Calculated properties

compound; symmetry; case; theory; calculated Eg (direct) [eV]; observed
HfZrSiGeO8; I-4m2, No. 119; +2.4% (001) biaxial strain; HSE06@PBE; 6.464; -
AlN; P63/mmc; -; HSE06; 3.774; AlN (F-43m): smallest direct gap 5.93 eV (film, spectroscopic ellipsometry)